Simulation summary

DFT (LDA) predicts that Sc₂AlN₃ (I4/mmm) has a mean atomic volume of 10.1 Å³/atom. revPBE gives LaBi (Fm3̄m) a N(E) within ~0.2 eV of EF of 0.135 states/eV per atom. HSE06@PBE gives CaBe₂As₂ (P3̄m1) ([0001] axis strained uniaxially by +2%) a computed min. direct gap of 1.978 eV. MACE-MPA-0 (machine-learned potential) gives Mn₂CoCuGe₂ (P6̄m2) a formation energy from the elements of -0.13 eV/atom. DFT-PBEsol gives MgZn₂O₃ (P3m1) (-2.4% isotropic strain within the (0001) plane) a unit cell dimension a of 3.176 Å, a c lattice constant of 15.90 Å, a crystallographic density Dx of 4.854 g/cm3, a mean distance to the closest neighbouring atom of 1.957 Å, a shortest O–X distance (X in the first shell) of 1.941 Å and a largest O–ligand distance in the first coordination shell of 1.970 Å. PBE+U gives Sr3RuFeO6 (R-3c) a formation energy from the elements of -2.44 eV/atom. DFT-PBEsol gives CoPt₃Ni₂ (C2/m) (+1.5% biaxial strain in (001), no Poisson relaxation) a mean distance to the closest neighbouring atom of 2.628 Å, a shortest Pt–X distance (X in the first shell) of 2.620 Å and a largest Pt–ligand distance in the first coordination shell of 2.714 Å. In the lab, Ru (hcp, P63/mmc) shows a density of 12.4 g/cm³ (293 K). DFT-PBE predicts that fcc Ru has a crystallographic density Dx of 12.15 g/cm3, a mean distance to the closest neighbouring atom of 2.693 Å, a unit cell dimension a of 3.809 Å and a ⟨dNN⟩ (Ru site, 12-fold coordination) of 2.693 Å. When unstrained MnTe (P63/mmc) is measured, the volume is 24.89 Å³/atom (diffraction). MACE-MPA-0 (machine-learned potential) gives MnTe (Cmcm) ([010] axis strained uniaxially by +2.4%) (remark: doubtful: it relaxed to a cell whose proportions differ from the given one's by over 8%) a mean atomic volume of 24.0 Å³/atom. HSE06@PBE predicts that ordered W₀.₂₅Mo₀.₇₅S₂ (P6̄m2) (-2.4% biaxial strain in (0001), no Poisson relaxation) has a computed bandgap energy of 1.41 eV. DFT-PBE gives ScIn₃O₆ (P3̄m1) (remark: without LO-TO splitting) a highest phonon wavenumber at q = 0 (without LO–TO splitting) of 593 cm^-1. PET-OMat-S (machine-learned potential) gives Ba₂ZrPbO₆ (Fm3̄m) (-1% isotropic strain within the (001) plane) a total energy per atom referenced to zero strain of 2.567 meV per atom and an average in-plane stress (tensile positive) of -2.670 GPa.